SnCdO3 (C2/m), -1% equibiaxial strain in (010) by HSE06@PBE → calculated Eg 2.09 eV; vs experiment: unstrained SnCdO3 (Pnma): band gap 3.0 eV (powder)
TiPd2Hg (Fm-3m) by PET-OMAD-S (machine-learned potential) → min. optical phonon freq. at Γ (imag. as negative) 114.1 cm⁻¹
GaAs, -0.8% uniaxial strain parallel to [110] by SevenNet-0 (machine-learned potential) → energy relative to the unstrained structure 0.343 meV per atom, longitudinal stress in uniaxial tension (+) or compression (−) -0.577 GPa
BiPbCu2Ca4 (R-3m), in the Ca4Ag2PbBi lattice by DFT-LDA (remark: doubtful) → electronic density of states near the Fermi level (within about 0.2 eV) 0.311 states/eV per atom
Lu2CoAl8 (P4/mmm), at 6 GPa by DFT (PBE) → electronic density of states near the Fermi level (within about 0.4 eV) 0.299 states/eV per atom
ordered Ge0.8125Si0.1875 (Cm), -1% uniaxial strain parallel to [010] by DFT (PBE) → cell volume per atom 23.1 Å^3/atom
YTaO4 (I41md) by DFT (PBE) → calculated minimum vertical band gap 3.576 eV; vs experiment: YTaO4 (C2/c): band gap 5.0 eV (transmittance)
ordered Cd0.5Zn0.5S (P-4m2), under 1.5 GPa pressure by DFT (PBEsol) → relative volume change -2.045 %
trigonal Te (P3121), +1.5% biaxial strain in the (10-10) plane, other dimensions held by PET-OMAD-S (machine-learned potential) → min. optical phonon freq. at Γ (imag. as negative) 71.72 cm⁻¹
NbTiO4 (Cmmm) by DFT (PBEsol) → electronic density of states near the Fermi level (within about 0.2 eV) 0.587 states/eV per atom
SnSTe (P3m1), under 2 GPa pressure by PBE+D3(BJ) → a-axis length 3.852 Å, c-axis length 23.20 Å, volumetric mass density 6.202 g/cm3, mean distance to the closest neighbouring atom 2.756 Å, minimum distance from Te to its nearest neighbors 2.901 Å, longest Te–neighbour distance in the first coordination sphere 2.937 Å
CuCd4As3 (P-6m2) by vdW-DF-cx (remark: doubtful: it includes the strain energy of another functional's geometry) → enthalpy of formation 0.14 eV/atom
ordered PtCd0.5Zn0.5 (P4/mmm) by r2SCAN meta-GGA (remark: without LO-TO splitting) → top zone-centre optical mode 209 cm⁻¹
ordered Sn0.5Si0.5O2 (P21), +0.5% equibiaxial strain in (010) by HSE06@PBE → calculated minimum vertical band gap 4.373 eV
SnSrO2 (P4mm) by HSE06@PBE → calculated Eg 1.52 eV
HfMoN2 (P-6) by DFT (PBEsol) → enthalpy of formation -1.24 eV/atom
Ni2LaGe2 (I4/mmm), +1% uniaxial strain parallel to [001] by r2SCAN meta-GGA → electronic density of states near the Fermi level (within about 0.2 eV) 0.762 states/eV per atom, energy relative to the unstrained structure 0.575 meV per atom, longitudinal stress in uniaxial tension (+) or compression (−) 0.888 GPa
Ga4Fe (Im-3m) by PET-OMat-S (machine-learned potential) → enthalpy of formation -0.12 eV/atom
HfN (P-6m2) by DFT (PBEsol) → compression modulus 259 GPa; vs experiment: HfN (Fm-3m): bulk modulus 260 GPa
SbAlNP (P3m1), in the GaAlNP lattice by PET-OMat-S (machine-learned potential) (remark: without LO-TO splitting) → top zone-centre optical mode 658 cm⁻¹
Al2CdCSi (P3m1), under 3 GPa pressure by r2SCAN meta-GGA → electronic density of states near the Fermi level (within about 0.2 eV) 0.318 states/eV per atom
Bi2O2Se (I4/mmm), +4.5% uniaxial strain parallel to [001] by MS2 (remark: without LO-TO splitting) → top zone-centre optical mode 447 cm⁻¹
Nb4SiTe4, ultrathin sheet by DFT (PBEsol) → EA 4.74 eV
ZnCuGe2O6 (R3) by MACE-MPA-0 (machine-learned potential) → cell volume per atom 10.0 Å^3/atom
TiPBr, ultrathin sheet by DFT (PBEsol) (remark: doubtful) → electronic density of states near the Fermi level (within about 0.2 eV) 0.193 states/eV per atom
AlCl3 (C2/m), +0.75% equibiaxial strain in (001) by MACE-MPA-0+D3(BJ) (machine-learned potential) → cell volume per atom 23.2 Å^3/atom; vs experiment: unstrained AlCl3 (C2/m): volume 22.09 Å³/atom (diffraction)
ordered Hf0.25Zr0.75S0.5Se1.5 (Pm) by SevenNet-0+D3(BJ) (machine-learned potential) (remark: without LO-TO splitting) → top zone-centre optical mode 305 cm⁻¹
FePt (Pm-3m) by DFT-LDA (remark: not the ground state) → electronic density of states near the Fermi level (within about 0.2 eV) 1.487 states/eV per atom, Fermi velocity averaged over the Fermi surface 2.897 10⁵ m/s, spin polarization ratio near the Fermi energy -79.90 %, maximum atom-resolved spin moment 2.782 μB; vs experiment: FePt (chemically ordered): ordered moment 2.8 μB (for Fe, neutron diffraction)
AlCo2 (P-3m1) by DFT (PBEsol) → enthalpy of formation -0.33 eV/atom
GeSi2N4 (Pm), +2.4% biaxial strain in the (100) plane by PET-OMAD-S (machine-learned potential) → energy relative to the unstrained structure 15.35 meV per atom, mean in-plane stress σ∥ (positive = tensile) 8.991 GPa
FeAs (P63/mmc) by DFT-LDA (remark: not the ground state) → magnetic moment 0.00 μB/atom
Ga2InSbAs2 (P3m1) by PET-OMAD-S (machine-learned potential) → Hill-averaged shear modulus GH 28.14 GPa, Hill-averaged Young's modulus 71.93 GPa, C11 96.22 GPa, C12 34.43 GPa, C13 29.46 GPa, C33 106.9 GPa